## Ag2Cu3Cl4Br [R3m, rhombohedral], (11-20) facet, 3.9-Å-thick slab
GGA-PBE results
electron affinity (EA): 3.79 eV

## ordered Hf0.5Zr0.5O2 [P21/m, monoclinic], (010) facet, 5.4-Å-thick slab
PET-MAD-S 1.6 (machine-learned potential) results
surface formation energy: 1.93 J/m²

## ordered Sn0.5Ge0.5Se [P21/m, monoclinic]
GLLB-SC results
calculated bandgap energy: 1.07 eV

## SnGe3S4Se4, two-dimensional (2D) nanosheet
GGA-PBE results
average nearest-neighbor distance: 2.519 angstrom
height difference Δz between the highest and lowest atoms: 2.964 angstrom
length of lattice vector a: 7.211 angstrom
mean Sn–neighbor distance (6 nearest neighbors): 2.628 angstrom
mean Ge–neighbor distance (6 nearest neighbors): 2.528 angstrom

## BiBr3 (bismuth bromide) [C2/m, monoclinic]
SevenNet-0+D3(BJ) (machine-learned potential) results
formation energy from the elements: -1.01 eV/atom
experiment: BiBr3 (P21/c): formation enthalpy = -63 kcal/mol (298 K)

## FeIn2S4 [I41/amd], Cr substituting for Fe, 1 in 4
PET-OMat-S (machine-learned potential) results
energy of substitution: -0.23 eV

## Hf2Sn3S7Se3 [P3m1, trigonal]
PET-OMAD-S+D3(BJ) (machine-learned potential) results
Voigt–Reuss–Hill shear modulus: 27.73 GPa
polycrystalline Young's modulus (Hill): 69.05 GPa
C11: 129.0 GPa
C12: 34.71 GPa
C13: 20.03 GPa
C33: 48.68 GPa

## Sr2AlTaO6 (strontium aluminum tantalate) [C2/m, monoclinic]
GGA-PBEsol results
length of lattice vector a: 9.526 angstrom
unit-cell parameter b: 5.500 angstrom
cell parameter along the c axis: 5.500 angstrom

## GeS2 (germanium disulfide) [Ibam, orthorhombic]
PBE+D3(BJ) results
V/N: 25.3 A^3/atom
experiment: GeS2 (I-42d): volume = 22.88 Å³/atom (diffraction)

## AlSb (aluminum antimonide)
PET-MAD-S 1.6+D3(BJ) (machine-learned potential) results
V/N: 29.1 A^3/atom
experiment: volume = 28.86 Å³/atom (diffraction)

## Ge9Si11P [Cm, monoclinic], short dopant–dopant distance
GGA-PBEsol results
length of lattice vector a: 6.722 angstrom
unit-cell parameter b: 11.64 angstrom
cell parameter along the c axis: 22.76 angstrom
closest separation of the P atom pair: 2.912 angstrom

## FeB, (001) film, about 8 Å thick, with Ni for the outermost Fe
GGA-PBE results
net spin moment: 0.68 μB/atom

## ordered SrSe0.25S0.75 [Pm-3m, cubic]
GGA-PBE results
hole conductivity effective mass (directional harmonic mean): 0.497 m₀
Voigt–Reuss–Hill shear modulus: 30.92 GPa
polycrystalline Young's modulus (Hill): 75.95 GPa
highest phonon frequency at q = 0 for the cell used in the calculation: 193.5 1/cm
enthalpy of mixing ΔH_mix from the Fm-3m end members SrS and SrSe: 11.13 meV atom⁻¹
Poisson's ratio from the Hill-averaged bulk and shear moduli: 0.228

## ordered Hf0.75Ti0.25O2 [I-42m, tetragonal], neutral H_i, 24-atom host supercell
LDA results
net spin magnetization integrated over the cell: 1 μ_B
largest single-site spin moment (m_max): 0.527 μ_B

## CoPdSi2 [P21, monoclinic]
LDA results
density of states within about 0.2 eV of the Fermi energy: 0.421 states/eV per atom

## NiCo2S4 [I41/amd], Sn substituting for Co, 1 in 8
r²SCAN results
density of states within about 0.4 eV of the Fermi energy: 0.566 states/eV per atom